PBE+D3(BJ) predicts that W2MoReS8 [P3m1, #156] (biaxial ε_∥ = -1.6%, (0001) plane) has a lattice constant a of 3.098 Å, a lattice constant c of 24.27 Å, a density of 7.460 g/cm³, a mean distance to the nearest neighbour of 2.397 Å, a shortest distance from Mo to its first shell of neighbours of 2.389 Å and a longest distance from Mo to its first shell of neighbours of 2.391 Å.
In the lab, HfO2 (P21/c) shows a shear modulus of 109.2 GPa (powder, sonic resonance at room temperature). In the lab, HfO2 (monoclinic, P21/c) shows a Young's modulus of 240 GPa (298 K). PBEsol predicts that fluorite HfO2 has a shear modulus (Hill average) of 116.2 GPa, a Young's modulus (Hill average) of 304.0 GPa, an elastic constant C11 of 576.2 GPa, an elastic constant C12 of 108.7 GPa and an elastic constant C44 of 69.76 GPa.
PBEsol gives layered LiTiO2 [R-3m] a density of states within about 0.2 eV of the Fermi level of 0.395 states/eV per atom and a mean Fermi velocity of 3.872 10⁵ m/s.
RPBE predicts that Zn3InGaO6 [R3m, #160] has a computed smallest direct gap of 1.379 eV.